crystal; symmetry; experimental value; functional; remark; result
monoclinic Cs7KTl4Mn4Br8Cl16; C2; -; r2SCAN+rVV10; -; "maximum local moment m_max 4.28 μ_B; saturation magnetisation μ_0M_s 0.00 T; E(lowest non-FM order) − E(FM) -32 meV per magnetic atom"
orthorhombic K2Fe2TiO6; C222_1; -; r²SCAN; -; "maximum local moment m_max 3.47 μ_B; saturation magnetisation μ_0M_s 0.00 T; E(lowest non-FM order) − E(FM) -409 meV per magnetic atom"
tetragonal Mg7VO8; P4/mmm; -; r2SCAN+U; -; "maximum local moment m_max 2.16 μ_B; saturation magnetisation μ_0M_s 0.00 T; E(lowest non-FM order) − E(FM) -214 meV per magnetic atom"
tetragonal ErMn3B; P4mm; -; r²SCAN; 4f moments left out; "maximum local moment m_max 2.93 μ_B; saturation magnetisation μ_0M_s 1.37 T; magnitude of the spin polarization at the Fermi level 58 %"
orthorhombic MnFeGe2; Pmm2; -; r²SCAN; the magnetic order is undecided; "maximum local moment m_max 2.44 μ_B; saturation magnetisation μ_0M_s 0.00 T; magnitude of the spin polarization at the Fermi level 0.00 %; E(lowest non-FM order) − E(FM) -2 meV per magnetic atom"
tetragonal Mn3Os3Ga2; P-4m2; -; r²SCAN; the magnetic order is undecided; "maximum local moment m_max 3.51 μ_B; saturation magnetisation μ_0M_s 0.00 T; magnitude of the spin polarization at the Fermi level 0.00 %; E(lowest non-FM order) − E(FM) -186 meV per magnetic atom"
monoclinic ZnVTe2; C2; -; r2SCAN+rVV10; -; "maximum local moment m_max 2.55 μ_B; saturation magnetisation μ_0M_s 0.30 T; E(lowest non-FM order) − E(FM) 15 meV per magnetic atom"
monoclinic BiIr2O7; P2_1/c; -; r2SCAN+rVV10; the magnetic order is undecided; "maximum local moment m_max 0.69 μ_B; saturation magnetisation μ_0M_s 0.00 T; magnitude of the spin polarization at the Fermi level 0.00 %; E(lowest non-FM order) − E(FM) -50 meV per magnetic atom"
tetragonal CsMnF4; P4/n; ordered moment = 4 μB (for Mn, 2.2 K, neutron powder diffraction); r2SCAN+U; the magnetic order is undecided; "maximum local moment m_max 3.29 μ_B; saturation magnetisation μ_0M_s 0.46 T; E(lowest non-FM order) − E(FM) 0.0 meV per magnetic atom"
CaCu3HfTc3O12; P1; -; r2SCAN+U; -; "maximum local moment m_max 1.54 μ_B; saturation magnetisation μ_0M_s 0.00 T"
rhombohedral HfFeZn2; R3m; -; r²SCAN; the magnetic order is undecided; "maximum local moment m_max 2.50 μ_B; saturation magnetisation μ_0M_s 0.33 T; magnitude of the spin polarization at the Fermi level 2 %; E(lowest non-FM order) − E(FM) 0.0 meV per magnetic atom"
Ba2Sm2MnFe2ScO11; P21; -; r²SCAN; 4f moments left out; "maximum local moment m_max 3.64 μ_B; saturation magnetisation μ_0M_s 0.00 T; E(lowest non-FM order) − E(FM) -167 meV per magnetic atom"
tetragonal La2TiAu4O2; P4/mmm; -; r²SCAN; the magnetic order is undecided; "maximum local moment m_max 0.63 μ_B; saturation magnetisation μ_0M_s 0.00 T; magnitude of the spin polarization at the Fermi level 0.00 %; E(lowest non-FM order) − E(FM) -3 meV per magnetic atom"
orthorhombic Na3MnO4; Pmn2_1; -; r2SCAN+U; the magnetic order is undecided; "maximum local moment m_max 1.57 μ_B; saturation magnetisation μ_0M_s 0.20 T; E(lowest non-FM order) − E(FM) 0.0 meV per magnetic atom"
Li6Mn2O5F3; C2/m; -; r2SCAN+U; -; "maximum local moment m_max 3.10 μ_B; saturation magnetisation μ_0M_s 0.00 T; E(lowest non-FM order) − E(FM) -20 meV per magnetic atom"
monoclinic CsV3Se3; P2_1/m; -; r2SCAN+D4; the magnetic order is undecided; "maximum local moment m_max 1.68 μ_B; saturation magnetisation μ_0M_s 0.15 T; magnitude of the spin polarization at the Fermi level 26 %; E(lowest non-FM order) − E(FM) -223 meV per magnetic atom"
orthorhombic Lu3O4; Pnma; -; r²SCAN; -; "maximum local moment m_max 0.09 μ_B; saturation magnetisation μ_0M_s 0.00 T"
trigonal MgHf3Mo; P3; -; r²SCAN; -; "maximum local moment m_max 0.19 μ_B; saturation magnetisation μ_0M_s 0.01 T; magnitude of the spin polarization at the Fermi level 2 %; E(lowest non-FM order) − E(FM) 13 meV per magnetic atom"
Sr6(O2)7; P21/m; -; r²SCAN; -; "maximum local moment m_max 0.30 μ_B; saturation magnetisation μ_0M_s 0.04 T; magnitude of the spin polarization at the Fermi level 95 %; E(lowest non-FM order) − E(FM) -26 meV per magnetic atom"
monoclinic Ag4Cr5V3Se16; P2/m; -; r2SCAN+rVV10; -; "maximum local moment m_max 2.92 μ_B; saturation magnetisation μ_0M_s 0.35 T; magnitude of the spin polarization at the Fermi level 55 %; E(lowest non-FM order) − E(FM) 27 meV per magnetic atom"
orthorhombic LaBiFe2O6; Pmn2_1; -; r²SCAN; -; "maximum local moment m_max 3.73 μ_B; saturation magnetisation μ_0M_s 0.00 T; E(lowest non-FM order) − E(FM) -312 meV per magnetic atom"
ReCoCu2AuGe; Cm; -; r²SCAN; -; "maximum local moment m_max 0.65 μ_B; magnitude of the spin polarization at the Fermi level 3 %"
cubic Ti2Co3RuIn2; Pn-3m; -; r²SCAN; -; "maximum local moment m_max 1.34 μ_B; saturation magnetisation μ_0M_s 0.00 T; magnitude of the spin polarization at the Fermi level 0.00 %; E(lowest non-FM order) − E(FM) -68 meV per magnetic atom"
trigonal MoN4; P312; -; r²SCAN; the magnetic order is undecided; "maximum local moment m_max 0.51 μ_B; saturation magnetisation μ_0M_s 0.19 T; magnitude of the spin polarization at the Fermi level 54 %; E(lowest non-FM order) − E(FM) 0.0 meV per magnetic atom"
monoclinic Ru2VO7; P2/c; -; r2SCAN+rVV10; -; maximum local moment m_max 1.00 μ_B
rhombohedral BiCuO3; R3c; -; r²SCAN; -; "maximum local moment m_max 0.75 μ_B; saturation magnetisation μ_0M_s 0.00 T; E(lowest non-FM order) − E(FM) -116 meV per magnetic atom"
monoclinic CuHfO3; Cc; -; r²SCAN; -; "maximum local moment m_max 0.64 μ_B; saturation magnetisation μ_0M_s 0.00 T; E(lowest non-FM order) − E(FM) -13 meV per magnetic atom"
monoclinic Ti2AuZnSb3; Cm; -; r2SCAN+rVV10; -; "maximum local moment m_max 0.50 μ_B; E(lowest non-FM order) − E(FM) -16 meV per magnetic atom"
orthorhombic VTlH; Pmmn; -; r²SCAN; -; "maximum local moment m_max 1.52 μ_B; saturation magnetisation μ_0M_s 0.00 T; magnitude of the spin polarization at the Fermi level 0.00 %"
CuGaO3; P21/c; -; r²SCAN; -; "maximum local moment m_max 0.89 μ_B; saturation magnetisation μ_0M_s 0.00 T"
orthorhombic Nb2V5Cu3; Pmm2; -; r²SCAN; -; "maximum local moment m_max 1.55 μ_B; saturation magnetisation μ_0M_s 0.02 T; magnitude of the spin polarization at the Fermi level 2 %"
cubic Mn8Co16Si7As; Fm-3m; -; r²SCAN; -; "maximum local moment m_max 3.15 μ_B; saturation magnetisation μ_0M_s 1.36 T; magnitude of the spin polarization at the Fermi level 100 %; E(lowest non-FM order) − E(FM) 95 meV per magnetic atom"